barium tin oxide (BaSnO₃) (#74), -1.6% [001] uniaxial strain | HSE06@PBE | calculated min. direct gap 2.655 eV; vs experiment: unstrained BaSnO3 (cubic perovskite, Pm-3m): smallest direct gap 3.1 eV (single crystal, optical transmission)
CuAu-I GaAlAs₂ | hybrid DFT (HSE06) | calculated min. direct gap 1.702 eV
CdSiMoO6 (P312), +1.2% uniaxial strain along [1-100] | DFT (PBE) | calculated min. direct gap 2.081 eV
h-tungstic oxide (#191), shear strain of +4.5% between the [112̄0] and [11̄00] directions | DFT (PBE) | calculated min. direct gap 1.242 eV; vs experiment: unstrained WO3 (P21/c): smallest direct gap 3.5 eV (direct optical gap, photoelectrochemical)
InLiTl₂Cl₆ (#164), uniaxially strained by +2% along [0001], zero transverse strain | HSE06@PBE | calculated min. direct gap 4.921 eV
lutetium orthoniobate (LuNbO₄) (#115), under 20 GPa pressure | hybrid DFT (HSE06) | calculated min. direct gap 3.562 eV
sphalerite-type cadmium(II) selenide | HSE06@PBE | calculated min. direct gap 1.380 eV; vs experiment: band gap 1.7 eV (zincblende, 300 K)
GaAlNP (Cm) | DFT (PBE) (remark: doubtful: the gap is so narrow that the bands may be crossed or inverted) | calculated min. direct gap 0.277 eV
Cu₂LiNaO₂ (#71) | HSEsol | calculated min. direct gap 2.927 eV
AlGaO₃ (#161) | HSEsol | calculated min. direct gap 5.783 eV; vs experiment: AlGaO3 (alloy, R-3c): band gap 6.45 eV (film, XPS energy-loss onset)
AlGaIn₂O₆ (#146), biaxially strained by +1.6% in the (0001) plane | DFT (LDA) | calculated min. direct gap 1.721 eV
Zn₂Mg₅O₇ (#166) | DFT (PBE) | calculated min. direct gap 3.021 eV
KAs₄O₆Cl (#191) | DFT (r2SCAN) | calculated min. direct gap 3.731 eV
chalcopyrite magnesium silicon diphosphide | HSE06@PBE | calculated min. direct gap 1.932 eV; vs experiment: band gap 2.2 eV
Ga₂InYO₆ (#164), biaxially strained by +1.5% in the (0001) plane | HSE06@PBE | calculated min. direct gap 3.658 eV
SrLi₄Se₂I₂ (#123), shear strain of +3% between the [001] and [100] directions | GW (G₀W₀@PBE) | calculated min. direct gap 3.848 eV
cuprite-type Ag2O (Pn-3m) | r2SCAN+rVV10 | calculated min. direct gap 0.242 eV; vs experiment: band gap 1.2 eV
SnMgO₂ (#99) | DFT (LDA) | calculated min. direct gap 2.006 eV
MoWTe4 (C2/m), -1.5% uniaxial strain along [010], other dimensions held | rVV10 | calculated min. direct gap 0.905 eV
h-MgO (P63/mmc), at 12 GPa | GW (G₀W₀@PBE) | calculated min. direct gap 6.294 eV; vs experiment: MgO (Fm-3m) at ambient pressure: band gap 7.8 eV
Pb₆S₅Se (#187) | DFT (r2SCAN) | calculated min. direct gap 1.597 eV
Mo₂Se₃Te (#156), -0.75% [0001] uniaxial strain | HSE06@PBE | calculated min. direct gap 1.679 eV; vs experiment: Mo2Se3Te (alloy, P63/mmc): optical gap 1.42 eV (1 layer, photoluminescence peak)
GeSi3O8 (P3) | DFT (PBE) | calculated min. direct gap 4.607 eV
MoW₃S₄Se₄ (#156), +1.2% [11̄00] uniaxial strain | GFN1-xTB (tight binding) | calculated min. direct gap 1.681 eV
TiHf₃O₈ (#115), constrained to the Hf₃ZrO₈ lattice | hybrid DFT (HSE06) | calculated min. direct gap 3.816 eV
rhombohedral BiAlO3 (R3c) | DFT (PBE) | calculated min. direct gap 2.951 eV
NbTaLi₂O₆ (#146), biaxially strained by +1% in the (0001) plane | HSE06@PBE | calculated min. direct gap 5.472 eV
SnGeSiN4 (Pm) | HSE06@PBE | calculated min. direct gap 2.885 eV
LiScF4 (R-3m) | DFT (r2SCAN) | calculated min. direct gap 6.577 eV
ScKSiO₄ (#173) | hybrid DFT (HSE06) | calculated min. direct gap 5.940 eV
Mo2SSe3 (P3m1), +4.5% shear strain between [1-100] and [11-20] | GW (G₀W₀@PBE) | calculated min. direct gap 1.601 eV
Ti₃ZrO₈ (#12), under 3 GPa pressure | r2SCANh | calculated min. direct gap 3.275 eV